Compound & Symmetry & System & Theory & Remark & Result & expt. \\
\hline
KPtIn6 & #123 & (101)-oriented surface & r²SCAN & - & work function 3.23 eV & - \\
Y5Si2Sb2 & Cmce & (100) surface & r²SCAN & - & E_surf 0.71 J m-2 & - \\
Zr3TiSn4O12 & #6 & - & r²SCANh & - & calculated Eg 3.32 eV & - \\
Ni14GaSi & #123 & - & r²SCAN & - & formation enthalpy -0.15 eV/atom & - \\
ilmenite-type magnesium metagermanate & - & temperature: 300 & HSE & - & phonon thermal conductivity along c at 300 K from Boltzmann transport calculations with the HSE06 hybrid functional 13.96 W m-1 K-1 & - \\
arsenic(V) sulfide & #161 & - & HSE06, on the structure from r²SCAN, of the electrons alone, at long wavelengths & - & optical birefringence from the HSE06 hybrid functional 0.025; index of refraction calculated with HSE06 1.948 & As4S10 (amorphous): refractive index 2.2 (at 633 nm) \\
germanium(IV) sulfide & #137 & - & r²SCAN+rVV10 & - & lattice thermal conductivity κa at 300 K from r2SCAN BTE calculations 37.86 W m-1 K-1; BTE-calculated b-direction phonon thermal conductivity κph at 300 K in r2SCAN 37.86 W m-1 K-1; c-axis lattice thermal conductivity at 300 K from the Boltzmann transport equation with r2SCAN 1.28 W m-1 K-1; phonon MFP at 50% of cumulative κL at 300 K from the Boltzmann transport equation with r2SCAN 53.9 nm; isotope-pure κph at T = 300 K, averaged over directions (BTE, r2SCAN) 27.14 W m-1 K-1; proportion of heat-carrying phonon scattering due to four-phonon interactions in an r2SCAN BTE calculation at 300 K 8.6 % & - \\
spinel magnesium orthogermanate & - & temperature: 300, mass of: Ge, mass: 28.1 & Boltzmann equation in the hybrid HSE06, with Ge's mass set to 28.1 & - & relative coherence contribution to the lattice thermal conductivity at 300 K (BTE, HSE06, mass of one element modified) 2.53 %; four-phonon scattering fraction for heat-carrying phonons at 300 K (BTE, HSE06, one element's mass changed) 3.9 %; phonon mean free path at 50% cumulative lattice thermal conductivity at 300 K (BTE, HSE06, one element's mass changed) 69.8 nm; a-axis lattice thermal conductivity at 300 K (BTE, HSE06, atomic mass of one element modified) 38.50 W m-1 K-1; HSE06 phonon thermal conductivity in the b direction at 300 K from Boltzmann transport theory with one element's mass artificially altered 38.50 W m-1 K-1; c-axis κL at 300 K (HSE06, phonon BTE, one element's mass modified) 38.50 W m-1 K-1 & - \\
BaMg2(AsO4)2 & #148 & temperature: 300 & HSE & - & phonon thermal conductivity along c at 300 K from Boltzmann transport calculations with the HSE06 hybrid functional 1.15 W m-1 K-1 & - \\
SrCo2In9 & #191 & (20-21)-oriented surface, no spin & r²SCAN & - & E_surf 0.72 J m-2 & - \\
ScNi2B2C & I4/mmm & - & r²SCAN & - & elastic shear modulus 77 GPa; elastic modulus 206 GPa & - \\
Cu2ZnGeTeS3 & #8 & - & HSE & - & calculated smallest direct gap 1.13 eV; bandgap calculated with spin–orbit coupling (SOC) 1.11 eV & - \\
SrMg2N2 & P-3m1 & - & r²SCANh & without LO-TO splitting & highest optical phonon frequency at Γ 519 cm^-1 & - \\
Ti2NbSn & #63 & (130)-oriented surface & r²SCAN & - & work function 4.01 eV & - \\
Sr4V4O11 & Pm & - & HSE06, on the structure from r²SCAN+U, of the electrons alone, at long wavelengths & - & birefringence Δn 0.216; real part of the refractive index 2.368 & - \\
calcium fluoride & #225 & wavelength: 589 & HSE & - & n(589 nm, HSE06) 1.45; Δn at 589 nm (HSE06 bands) 0.000 & - \\
ZnSc2S4 & #227 & - & r²SCAN & - & electronic contribution to the dielectric constant from r2SCAN 6.79 & - \\
BaInO3 & #221 & - & r²SCAN & - & formation enthalpy -2.01 eV/atom & - \\
Ba2CuZn & #194 & - & r²SCAN & - & r2SCAN resistivity of a square wire of width 8 nm at 300 K, including any spin-orbit correction 60.1 μΩ·cm; Drude relaxation time at 300 K (r2SCAN, with any spin-orbit correction) 8.6 fs; phonon-limited resistivity at 77 K from the Ziman formula (r2SCAN, including any spin-orbit correction) 10.53 μΩ·cm; unscreened plasma frequency ωp from the r²SCAN functional 3.48 eV; temperature coefficient of the phonon-limited resistivity at 300 K (r2SCAN, with any spin-orbit correction) 0.340 % per K; r2SCAN electrical resistivity anisotropy ratio (max/min, including any SOC correction) 1.22 & - \\
ScAlN2 & #26 & - & G0W0 with the Bethe-Salpeter equation (from r²SCAN) & estimated for the indirect exciton, with the direct one at 4.20 eV & calculated optical energy gap from BSE on top of G0W0 4.12 eV & - \\
Mn12Os17 & #217 & - & r²SCAN & - & B0 244 GPa & - \\
Ge4Te3Se & #160 & (10-14)-oriented surface & r²SCAN+rVV10 & - & E_surf 0.36 J m-2 & - \\
Li5YS4 & #10 & - & r²SCAN & - & density 2.40 g/cm3; formation energy with respect to competing phases 17 meV/atom; atomization energy per atom 4.12 eV/atom & - \\
CaZn4Se5 & #156 & - & HSE & - & cell volume per atom 25.3 A^3/atom & - \\
V2WMo & #225 & - & r²SCAN & - & cell volume per atom 14.3 A^3/atom & - \\
HfMn & #227 & - & r²SCAN & - & cell volume per atom 17.6 A^3/atom & - \\
Li4Ta3NbO12 & R3 & - & Boltzmann equation in r²SCAN & - & proportion of κL due to wave-like phonon tunnelling at 300 K (Boltzmann equation, r2SCAN) 13.00 %; r2SCAN Boltzmann-transport lattice thermal conductivity anisotropy (highest/lowest direction) at 300 K 1.21; lattice contribution to the thermal conductivity along the least conducting axis at 300 K, calculated by solving the BTE with the r²SCAN functional 4.28 W m-1 K-1; mean relative spectral width of the phonon modes at 300 K from Boltzmann transport theory at the r²SCAN level 2.70 %; average lattice thermal conductivity at 300 K (r2SCAN) 4.59 W m-1 K-1 & - \\
TbCu3S3 & #148 & - & HSE & 4f levels left out & calculated Eg 2.13 eV & TbCu3S3 (trigonal, P-3): band gap 1.62 eV (conductivity) \\
tin(II) selenide & #160 & - & HSE & - & calculated smallest direct gap 0.19 eV; bandgap calculated with spin–orbit coupling (SOC) 0.00 eV & SnSe (orthorhombic alpha-SnSe, Pnma): band gap 0.96 eV (single crystal, 300 K); SnSe (orthorhombic, Pnma): smallest direct gap 1.2 eV (300 K) \\
potassium hexachlororuthenate(IV) & #12 & - & r²SCAN & - & cell volume per atom 26.1 A^3/atom & - \\
ZnInAsSe & #31 & temperature: 300 & HSE & - & BTE-calculated κ_latt in the direction of easiest heat flow at 300 K (DFT-HSE06) 10.65 W m-1 K-1; orientation-averaged phonon thermal conductivity at 300 K excluding phonon-isotope scattering (BTE with the HSE06 hybrid functional) 10.37 W m-1 K-1; fraction of the scattering of heat-carrying phonons arising from four-phonon (4ph) processes in an HSE06 Boltzmann transport calculation at 300 K 11.6 %; HSE06 BTE mean free path Λ50 at 50% thermal conductivity accumulation at 300 K 158.9 nm; κph(300 K) along a from HSE06 Boltzmann transport calculations 10.65 W m-1 K-1; κ_lat along the b axis at 300 K from the phonon Boltzmann equation in HSE06 10.45 W m-1 K-1 & - \\
Ca3TmRh8 & #160 & - & linear response in r²SCAN & - & EPC constant λ (r2SCAN, SOC-corrected where applicable) 0.86 & - \\